PBEsol predicts that FeCoTe2 (space group Imm2) (-1.2% biaxial strain in the (001) plane) has a lattice constant a of 3.887 Å, a b-axis length of 10.08 Å, a c-axis lattice parameter of 6.887 Å, a mass density of 9.108 g cm⁻³, a mean distance to the closest neighbouring atom of 2.518 Å and a shortest bond length from Te to its first coordination sphere of 2.565 Å.

LDA gives In5Bi3 (space group I4/mcm) (-3% uniaxial strain along [110]) a lattice constant a of 8.201 Å, a c-axis lattice parameter of 12.82 Å, a mass density of 9.262 g cm⁻³, a mean distance to the closest neighbouring atom of 3.146 Å, a shortest bond length from Bi to its first coordination sphere of 3.067 Å and a maximum distance from Bi to its first-shell neighbors of 3.547 Å. When unstrained In5Bi3 (tetragonal, I4/mcm) is measured, a = 8.544, c = 12.68 Å.

LDA gives Ti (space group Im-3m, cubic) a lattice constant a of 3.162 Å, a mass density of 5.030 g cm⁻³ and a mean distance to the closest neighbouring atom of 2.738 Å. In the lab, Ti (Im-3m) shows a = 3.313 Å (β, bcc) and a density of 4.35 g/cm³ (β (bcc)).

PBEsol predicts that MnYSi (space group P4/nmm, tetragonal) has a lattice constant a of 3.879 Å, a c-axis lattice parameter of 7.063 Å, a mass density of 5.374 g cm⁻³ and a mean distance to the closest neighbouring atom of 2.564 Å. Experiment gives it a = 3.978, c = 7.152 Å (powder X-ray diffraction).